HfTaN (Pmn21, #31) / r2SCAN / cell volume per atom: 14 Å3/atom
Ru3Pt (Pm-3m, #221) / r2SCAN+rVV10 / cell volume per atom: 14 Å3/atom
33R-SiC (R3m, #160), biaxial ε_∥ = +3%, (0001) plane / r2SCAN / cell volume per atom: 11 Å3/atom; vs experimental value: unstrained SiC (P3m1): volume 10.34 Å³/atom (diffraction)
Cs2Rb2BeAsP (R3m, #160), biaxial ε_∥ = +1.5%, (0001) plane / PBEsol / cell volume per atom: 39 Å3/atom
HfPt2S3Se3 (P3m1, #156) / HSE06+D3(BJ) / cell volume per atom: 19 Å3/atom
ReIn (P6/mmm, #191) / SevenNet-0 (machine-learned potential) / cell volume per atom: 22 Å3/atom
Mg3Hg2Se5 (R3m, #160) / r2SCAN+rVV10 / cell volume per atom: 27 Å3/atom
Sc2CuIn (P4/mmm, #123), under 1 GPa / revTPSS / cell volume per atom: 19 Å3/atom
TiVWN3 (P-6, #174) / MS-B86bl / cell volume per atom: 9 Å3/atom
ScTaGa (P4/nmm, #129) / HSE06 / cell volume per atom: 19 Å3/atom
SrGaB2O6 (R-3, #148), biaxial ε_∥ = -1%, (0001) plane / HSE06 / cell volume per atom: 11 Å3/atom
Rb2ZrCl2Br4 (C2/m, #12) / PBEsol / cell volume per atom: 32 Å3/atom
BaSr3Mg2Sb2As2 (Cm, #8) / HISS / cell volume per atom: 33 Å3/atom
Cu2ZnSiS4 (Pc, #7), biaxial ε_∥ = +2.4%, (100) plane / r2SCAN / cell volume per atom: 18 Å3/atom; vs experimental value: unstrained Cu2ZnSiS4 (Pmn21): volume 18.26 Å³/atom (296 K, diffraction)
MgInAlO4 (R3m), +3% uniaxial strain along [0001] / PBEsol / cell volume per atom: 11 Å3/atom
AgAuO2 (Pmmm) / LDA / cell volume per atom: 14 Å3/atom